Simulation summary

crystal; symmetry; system; method; remark; result; lab value
In2GaN2As(010) surface; Imm2; thickness t = 5.6 Å; DFT-PBEsol; -; density of states N(E) averaged over approximately EF ± 0.2 eV 0.196 states/eV per atom; -
Lu2Si2O7; C2/m; (110) surface, 5.3 Å film; DFT (r2SCAN); -; calculated direct gap Eg,dir 4.149 eV; bulk Lu2Si2O7 (C2/m): optical gap 7.15 eV (10 K, exciton peak in synchrotron VUV luminescence excitation)
CrI2; Cmc21; sheet, 4 layers; PBE+D3(BJ); -; WF 4.37 eV; -
tantalum hemicarbide (Ta2C); -; thin film exposing the (10-10) face, around 8 angstroms thick, outermost tantalum swapped out for vanadium; DFT-PBE; -; WF 3.36 eV; -
Mo2C; Pbcn; (010) surface, 6.1 Å film; revPBE; -; WF 3.68 eV; Mo2C (phase not stated): work function 4.74 eV
Cd; Fm-3m; (111) surface, 12.6 Å film; PW91; -; calculated band gap 0.00 eV; bulk Cd (P63/mmc): band gap 0 eV (a metal, no gap)
ZrTi2N3 (zirconium titanium nitride); I4/mmm; (110) slab, thickness t = 4.4 Å; DFT-PBE; -; WF 1.96 eV; -
yttrium niobate (YNbO4); P21; (100) slab, thickness t = 10.4 Å; DFT-PBE; -; conduction band minimum below the vacuum level 3.85 eV; -
chalcopyrite BeSnAs2(110) surface; -; thickness t = 15.8 Å; PBEsol+D3(BJ); -; calculated band gap 0.32 eV; -
zinc selenate (ZnSeO4); P2/c; (001) slab, thickness t = 4.8 Å; HSE06@PBE; doubtful: the cells may differ in a second way, such as a distortion that only some of them made, so their differences needn't come from the stated change; calculated direct gap Eg,dir 4.984 eV; -
tetragonal WSi2; I4/mmm; (001) surface, 11.8 Å film; DFT-PBE; -; WF 4.49 eV; WSi2 (I4/mmm): work function 4.7 eV (300 K)
ScGaAlN3; Imm2; -; hybrid DFT (HSE06); -; "calculated maximum gap around the Fermi energy 2.940 eV; calculated ε(lowest unoccupied) − ε(highest occupied) 2.940 eV"; -
HZO (HfZrO4); Pmmn; (100) slab, thickness t = 7.1 Å; HSE06@PBE; -; calculated direct gap Eg,dir 5.466 eV; -
zirconium titanate (ZrTiO4); P2/c; -; SevenNet-0 (machine-learned potential); -; V/N 13.3 Å³ per atom; -
intermetallic FeCo3; P4/mmm; neutral point defect Co_{Fe}, 32-atom supercell; DFT (r2SCAN); -; "density of states N(E) averaged over approximately EF ± 0.4 eV 0.730 states/eV per atom; spin polarization near EF -65.63 %; total magnetization of the cell 63.85 μB; maximum local spin moment 2.841 μB"; -
B20 CoSi; P213; Sn substituting for Si, 1 in 16; LAK; doubtful: it includes the strain energy of another functional's geometry; substitution energy 2.76 eV; -
InGaO3; R-3; neutral O interstitial, 40-atom cell, from the pure elements; DFT-PBEsol; -; defect formation energy 2.07 eV; -
intermetallic PdAuSn8; C222; -; DFT-PBE; doubtful; density of states N(E) averaged over approximately EF ± 0.2 eV 0.405 states/eV per atom; -
Ti2ZrNbSi8; Cm; Ge substituting for Si (site 3 of 6), 1 in 32; DFT (r2SCAN); -; density of states N(E) averaged over approximately EF ± 0.4 eV 0.321 states/eV per atom; -
lanthanum silver oxysulfide (LaAgOS); P4/nmm; -; DFT-PBE; -; "a-axis length 4.090 Å; c-axis lattice parameter 9.102 Å; density ρ 6.432 g cm⁻³; average nearest-neighbor distance ⟨dNN⟩ 2.539 Å; min. internuclear distance 2.386 Å"; a = 4.05, c = 9.039 Å (X-ray diffraction), density 6.3 g/cm³ (directly measured, not from X-ray cell, measured density)
Al2AsSb; R3m; -; PET-OMat-S+D3(BJ) (machine-learned potential); -; "Voigt–Reuss–Hill shear modulus 31.23 GPa; modulus of elasticity (Hill average) 80.03 GPa; C11 106.8 GPa; C12 38.60 GPa; C13 34.60 GPa; C33 119.9 GPa"; -
W2MoN3 (tungsten molybdenum nitride); P-62m; (10-10) slab, thickness t = 4.3 Å; DFT (r2SCAN); -; calculated band gap 0.00 eV; -
rhombohedral perovskite lanthanum cobaltite; -; -; DFT-PBE; -; heat of formation -2.36 eV/atom; formation enthalpy -1232 kJ/mol (powder, 298.15 K, acid solution calorimetry)
CoNiGeSi; Pmc21; (010) surface, 5.8 Å film; DFT-PBEsol; -; "average nearest-neighbor distance ⟨dNN⟩ 2.244 Å; film thickness measured between the outermost atomic centers 4.502 Å; min. internuclear distance 2.211 Å"; -
Ga5InP5As; P1; -; DFT (r2SCAN); -; V/N 21.7 Å³ per atom; -
InGaSe2 (indium gallium selenide); R3m; ultrathin sheet, 2-layer slab; r2SCAN+D3(BJ); -; "average nearest-neighbor distance ⟨dNN⟩ 2.555 Å; distance between the outermost atomic planes 13.33 Å; avg. interlayer spacing 8.270 Å"; -
TiSi3C4; P3m1; -; hybrid DFT (HSE06); -; calculated direct gap Eg,dir 2.187 eV; -
MoSSe; P-3m1; -; r2SCAN+D3(BJ); -; "a-axis length 3.234 Å; c-axis lattice parameter 25.34 Å; density ρ 5.990 g cm⁻³; average nearest-neighbor distance ⟨dNN⟩ 2.445 Å; avg. interlayer spacing 6.334 Å"; -
CdHgS2 (cadmium mercury sulfide); Cm; -; DFT (r2SCAN); doubtful: it includes the strain energy of another functional's geometry; heat of formation -0.49 eV/atom; -
HfTiTaN3 (hafnium titanium tantalum nitride); P3m1; (11-20) slab, thickness t = 7.7 Å; DFT (LDA); -; surface energy 3.04 J/m^2; -
intermetallic NbMn(010) surface; Cmmm; thickness t = 4.5 Å; DFT-PBE; -; WF 4.36 eV; -
MnP-type PdGe; Pnma; -; DFT (r2SCAN); -; V/N 16.1 Å³ per atom; volume 15.75 Å³/atom (diffraction)